[HSE06] Sc2Se2Te (Immm), +0.5% isotropic strain within the (001) plane: mean electron mass = 0.53 electron masses
[DD-RSH-CAM] BiBa2I (R-3m): computed band gap = 1.68 eV
[HSE06+D3] mercury(I) iodide (I4/mmm): mean electron mass = 0.21 electron masses
[SevenNet-0 (machine-learned potential)] Pt6In2SnSb (P-6m2): energy of formation = -0.38 eV per atom
[PBEsol] Mg2HgZnTe4 (Pm): energy of formation = -0.53 eV per atom
[MACE-MPA-0 (machine-learned potential)] NiPtBa2Sb2 (P-6m2): bulk modulus = 50 GPa
[HSE06] InAlPd2Ta2 (P-4m2): energy of formation = -0.27 eV per atom
[PET-OMat-S (machine-learned potential)] Ca4Sr2SeTe5 (C2/m): volume = 33.4 Å³ per atom
[rVV10] C10H5Cl2NO2 (P-1), 3 GPa (remark: doubtful): mean electron mass = 4.50 electron masses
[HSE06+D3(BJ)] LaH2Cl (R-3m): computed smallest direct gap = 3.529 eV, hole mass (harmonic mean over directions) = 0.421 m_e
[PBEsol] Ag3Pd3CaSr2Ba3 (C2), +2% isotropic strain within the (100) plane: volume = 29.8 Å³ per atom
[r2SCAN] Co4Fe (R-3m): net moment = 2.00 μB per atom [measured: Fe0.2Co0.8 (alloy): saturation moment per atom 1.95 μB]
[PBEsol] Cr5Ge3C (P63/mcm), -3.6% [0001] uniaxial strain, lateral dimensions fixed (remark: doubtful): energy relative to the unstrained cell = 14.83 meV/atom
[RPA@r2SCAN] VScMg2O6 (R3) (remark: doubtful: it includes the strain energy of another functional's geometry): energy of formation = -2.98 eV per atom
[PET-OMat-S (machine-learned potential)] Mn3Sn (Fm-3m), -1.5% uniaxial strain along [001] (remark: not the ground state): energy relative to the unstrained cell = 0.683 meV/atom, uniaxial stress, positive in tension = -1.088 GPa
[HSE06+D3(BJ)] Pt2HfSe6 (C2/m) (remark: doubtful: it includes the strain energy of another functional's geometry): energy of formation = -0.76 eV per atom
[MS1] SnGeC4 (Cm) (remark: doubtful: it includes the strain energy of another functional's geometry): energy of formation = 0.81 eV per atom
[r2SCAN] Sn5Ba3 (Cmcm), +1% isotropic strain within the (001) plane: longest distance from Ba to its first shell of neighbours = 3.979 Å, strain normal to the (001) plane = -0.483 %
[SevenNet-0 (machine-learned potential)] Al5Mn (P-62m): shear modulus (Hill average) = 28.86 GPa, Young's modulus (Hill average) = 77.19 GPa, elastic constant C11 = 117.7 GPa, elastic constant C12 = 58.34 GPa, elastic constant C13 = 61.03 GPa, elastic constant C33 = 115.2 GPa
[PBEsol] Ni3CoY2Si4 (P-4m2), +0.5% isotropic strain within the (100) plane: net moment = 0.05 μB per atom
[PBEsol] HfLi2Ba2S5 (C2/m): volume = 22.5 Å³ per atom
[rVV10] CCl3F3Si (C2/m), +2.4% [100] uniaxial strain, lateral dimensions fixed: mean electron mass = 1.99 electron masses
[PBEsol] Cd5BeTe6 (P3m1): volume = 31.9 Å³ per atom
[PBEsol+U] manganese monoxide (R-3m), -2.4% isotropic strain within the (0001) plane: largest spin moment on one atom = 4.421 μB [measured: unstrained MnO (NaCl type, rhombohedrally distorted, R-3m): ordered moment 4.7 μB (for Mn)]
[r2SCAN] SnAg2BeSe4 (I-42m), +2% isotropic strain within the (001) plane: lattice constant a = 5.666 Å, lattice constant c = 12.40 Å, density = 5.502 g/cm³, mean distance to the nearest neighbour = 2.414 Å, shortest distance from Sn to its first shell of neighbours = 2.592 Å, longest distance from Sn to its first shell of neighbours = 2.592 Å
[EAM (force field)] PdAu4Ag3 (I4/mmm), -1.2% biaxial strain in the (001) plane: volume = 16.4 Å³ per atom
[PBEsol] manganese tetraboride (Immm): net moment = 0.11 μB per atom
[PBEsol] MgSnZn2O4 (Pmm2) (remark: doubtful): hole mass (harmonic mean over directions) = 1.093 m_e
[PBEsol] Ru2CoPt4Ti (P4/mmm) (remark: not the ground state; without LO-TO splitting): top optical phonon = 272 cm⁻¹
[r2SCAN] Y2O (P-3m1): bulk modulus = 85 GPa
[AM05] kesterite Cu2ZnSiS4 (I-4): volume = 17.7 Å³ per atom [measured: Cu2ZnSiS4 (Pmn21): volume 18.26 Å³/atom (296 K, diffraction)]
[MS0] InRh2Nb2Sb (I-42d): volume = 19.3 Å³ per atom